DFT results

DFT (r2SCAN) gives the PdAlSi (331) surface (F-43m) an E_surf of 1.4 J/m^2. Boltzmann equation in PET-MAD, on a structure that the potential relaxed and DFT didn't predicts that KAuO2 (Pmmm) (temperature: 300) has a ratio of coherences' conductivity κC to total lattice thermal conductivity at 300 K (Boltzmann equation, machine-learned force field) of 1.61 %, a τ_4ph⁻¹/τ_tot⁻¹ for heat-carrying phonons at T = 300 K (machine-learned potential, Boltzmann equation) of 16.8 %, a phonon MFP at 50% of cumulative κL at 300 K from the Boltzmann transport equation with an MLIP of 19.1 nm, an a-axis lattice thermal conductivity at 300 K (BTE, machine-learned potential) of 2.28 W/(m K), a BTE-calculated LTC along the b axis at 300 K using a machine-learning force field (MLFF) of 2.70 W/(m K) and a lattice thermal conductivity along [001] at 300 K obtained by solving the BTE with MLIP force constants of 26.58 W/(m K). As measured, SrZn2Sb2 (P-3m1) has a band gap of 0.27 eV (polycrystal, thermal gap from the Seebeck maximum). hybrid DFT (HSE06) predicts that SrZn2Sb2 (Pnma) has a calculated energy gap of 0.6 eV. hybrid DFT (HSE06) predicts that BaCdTe2 (C2/c) has a net spin moment of 0.0 μB per atom.